Q: What does DFT-r2SCAN give for Sr3Hf2NbO9 (space group P4/mmm)?
A: The D<sub>calc</sub> is 6.960 g/cm³, the mean NN distance is 2.206 angstrom, the a-axis length is 4.080 angstrom, the c lattice constant is 12.28 angstrom and the average Nb-site bond length (6 nearest neighbors) is 2.034 angstrom.

Q: What does DFT-PBE give for InGaP2 (space group Cm)?
A: The D<sub>calc</sub> is 4.344 g/cm³, the mean NN distance is 2.437 angstrom, the a-axis length is 15.01 angstrom, the b lattice parameter is 4.037 angstrom, the c lattice constant is 7.019 angstrom and the ∠(a, c) of the conventional cell is 117.6 °.

Task: estimate the DFT-PBE result for trigonal Hf<sub>3</sub>SnGe<sub>4</sub> (space group P3m1, #156).
Answer: D<sub>calc</sub> 7.318 g/cm³, mean NN distance 2.650 angstrom, a-axis length 4.532 angstrom, c lattice constant 24.11 angstrom and average Hf-site bond length (4 nearest neighbors) 2.680 angstrom

Q: What does DFT-r2SCAN give for cubic In<sub>3</sub>Te<sub>4</sub> (space group Fd-3m, #227)?
A: The D<sub>calc</sub> is 5.877 g/cm³, the mean NN distance is 2.904 angstrom, the a-axis length is 12.46 angstrom and the average In-site bond length (first coordination sphere) is 2.983 angstrom.

Task: estimate the DFT-PBEsol result for tetragonal HgLiNaTe<sub>2</sub> (space group P-4m2, #115).
Answer: D<sub>calc</sub> 5.352 g/cm³, mean NN distance 2.897 angstrom, a-axis length 4.737 angstrom, c lattice constant 6.715 angstrom and average Li-site bond length (8 nearest neighbors) 3.144 angstrom

Q: What does DFT-PBE give for CaTiO3 (space group R3m)?
A: The D<sub>calc</sub> is 3.784 g/cm³, the mean NN distance is 1.985 angstrom, the a-axis length is 5.492 angstrom and the average Ca-site bond length (12 nearest neighbors) is 2.780 angstrom.
When CaTiO3 (Pnma) is measured, the density is 4.1 g/cm³ (293 K).

Task: estimate the DFT-PBE result for Ni2InSn (space group Fm-3m) (+2% biaxial strain in the (001) plane).
Answer: D<sub>calc</sub> 9.052 g/cm³, mean NN distance 2.756 angstrom, minimum distance from In to its nearest neighbors 2.756 angstrom, longest In bond length in the first coordination shell 2.756 angstrom and strain perpendicular to the (001) plane -2.497 %

Task: estimate the rev-vdW-DF2 result for orthorhombic CdSnO<sub>2</sub> (space group Aem2, #39).
Answer: D<sub>calc</sub> 7.001 g/cm³, mean NN distance 2.244 angstrom, a-axis length 11.27 angstrom, b lattice parameter 4.627 angstrom, c lattice constant 4.786 angstrom and average Cd-site bond length (2 nearest neighbors) 2.314 angstrom

Task: estimate the DFT-PBEsol result for Pb2ZrSnO6 (space group Fm-3m).
Answer: D<sub>calc</sub> 8.634 g/cm³, mean NN distance 2.217 angstrom, a-axis length 8.214 angstrom and average Sn-site bond length (6 nearest neighbors) 2.042 angstrom

Q: What does DFT-PBE give for cubic Fe<sub>3</sub>O<sub>4</sub> (space group F-43m, #216)?
A: The D<sub>calc</sub> is 5.072 g/cm³, the mean NN distance is 1.956 angstrom, the a-axis length is 8.464 angstrom and the average Fe-site bond length (first coordination sphere) is 2.032 angstrom.
In the lab, it shows a = 8.394 Å (diffraction). In the lab, Fe3O4 (Fd-3m) shows a density of 5.2 g/cm³ (293 K).

Task: estimate the DFT-PBEsol result for trigonal PbSi<sub>2</sub>CGe<sub>2</sub> (space group P3m1, #156).
Answer: D<sub>calc</sub> 6.408 g/cm³, mean NN distance 2.275 angstrom, a-axis length 3.206 angstrom, c lattice constant 12.24 angstrom and average Pb-site bond length (10 nearest neighbors) 3.206 angstrom

Q: What does DFT-PBEsol give for rhombohedral ordered Si<sub>0.5</sub>Sn<sub>0.5</sub> (space group R3m, #160)?
A: The D<sub>calc</sub> is 4.546 g/cm³, the mean NN distance is 2.535 angstrom, the a-axis length is 4.214 angstrom, the c lattice constant is 41.84 angstrom and the average Sn-site bond length (4 nearest neighbors) is 2.669 angstrom.

Q: What does DFT-PBE give for Cu2HgSnS4 (space group Pmn21)?
A: The D<sub>calc</sub> is 5.421 g/cm³, the mean NN distance is 2.373 angstrom, the a-axis length is 7.936 angstrom, the b lattice parameter is 6.817 angstrom, the c lattice constant is 6.507 angstrom and the min. NN distance for Hg is 2.595 angstrom.
In the lab, Cu2HgSnS4 (tetragonal, I-42m) shows a density of 5.66 g/cm³ (from X-ray cell).

Task: estimate the DFT-PBEsol result for L12 Ni3Mn (space group Pm-3m).
Answer: D<sub>calc</sub> 8.899 g/cm³, mean NN distance 2.479 angstrom, a-axis length 3.506 angstrom and average Mn-site bond length (12 nearest neighbors) 2.479 angstrom
In experiments on it, a = 3.59 Å (295 K).

Task: estimate the rev-vdW-DF2 result for rhombohedral GeBi<sub>2</sub>Te<sub>4</sub> (space group R-3m, #166).
Answer: D<sub>calc</sub> 7.542 g/cm³, mean NN distance 3.044 angstrom, a-axis length 4.348 angstrom, c lattice constant 40.38 angstrom and average Te-site bond length (6 nearest neighbors) 3.165 angstrom
Experimentally, GeBi2Te4 (R-3m) has a density of 7.54 g/cm³ (hexagonal, experimental density) and a = 4.322 Å (trigonal).

Q: What does DFT-PBE give for orthorhombic ordered GaP<sub>0.75</sub>Sb<sub>0.25</sub> (space group Amm2, #38)?
A: The D<sub>calc</sub> is 4.451 g/cm³, the mean NN distance is 2.421 angstrom, the a-axis length is 4.016 angstrom, the b lattice parameter is 8.052 angstrom, the c lattice constant is 11.39 angstrom and the average Ga-site bond length (4 nearest neighbors) is 2.466 angstrom.

Task: estimate the DFT-PBE result for tetragonal Al<sub>2</sub>Ti<sub>3</sub>Y<sub>3</sub>C<sub>2</sub> (space group P4mm, #99).
Answer: D<sub>calc</sub> 4.319 g/cm³, mean NN distance 2.362 angstrom, a-axis length 4.535 angstrom, c lattice constant 9.126 angstrom and average Y-site bond length (first coordination sphere) 2.283 angstrom

Q: What does DFT-r2SCAN give for NaGaTe2 (space group I-42d, tetragonal)?
A: The D<sub>calc</sub> is 4.270 g/cm³, the mean NN distance is 2.747 angstrom, the a-axis length is 7.147 angstrom, the c lattice constant is 10.60 angstrom and the average Na-site bond length (4 nearest neighbors) is 3.114 angstrom.

Task: estimate the DFT-r2SCAN result for CsCl-type MgPd (space group Pm-3m) (+1% uniaxial strain along [001]).
Answer: D<sub>calc</sub> 6.938 g/cm³, mean NN distance 2.729 angstrom, minimum distance from Pd to its nearest neighbors 2.729 angstrom, longest Pd bond length in the first coordination shell 2.729 angstrom and average transverse strain -0.664 %

Task: estimate the DFT-PBE result for trigonal Nb<sub>2</sub>Mo<sub>2</sub>CN<sub>3</sub> (space group P3m1, #156).
Answer: D<sub>calc</sub> 8.405 g/cm³, mean NN distance 2.201 angstrom, a-axis length 2.928 angstrom, c lattice constant 11.49 angstrom and average Nb-site bond length (3 nearest neighbors) 2.219 angstrom

Q: What does DFT-r2SCAN give for orthorhombic BiPb<sub>2</sub>ScO<sub>6</sub> (space group Pmm2, #25)?
A: The D<sub>calc</sub> is 8.704 g/cm³, the mean NN distance is 2.124 angstrom, the a-axis length is 4.152 angstrom, the b lattice parameter is 8.289 angstrom, the c lattice constant is 4.236 angstrom and the average Bi-site bond length (5 nearest neighbors) is 2.075 angstrom.

Task: estimate the DFT-r2SCAN result for hexagonal PtNi<sub>4</sub>Ge (space group P-6m2, #187).
Answer: D<sub>calc</sub> 11.53 g/cm³, mean NN distance 2.401 angstrom, a-axis length 4.087 angstrom, c lattice constant 5.004 angstrom and average Ni-site bond length (first coordination sphere) 2.606 angstrom

Task: estimate the DFT-r2SCAN result for cubic SrSnO3 (space group Pm-3m).
Answer: D<sub>calc</sub> 6.311 g/cm³, mean NN distance 2.198 angstrom, a-axis length 4.060 angstrom and average Sr-site bond length (12 nearest neighbors) 2.871 angstrom
In experiments on SrSnO3 (orthorhombic, Pnma), the density is 6.56 g/cm³ (powder, X-ray density).

Q: What does DFT-r2SCAN give for trigonal B<sub>3</sub>NPAs (space group P3m1, #156)?
A: The D<sub>calc</sub> is 4.044 g/cm³, the mean NN distance is 1.797 angstrom, the a-axis length is 3.085 angstrom, the c lattice constant is 15.18 angstrom and the average B-site bond length (first coordination sphere) is 1.878 angstrom.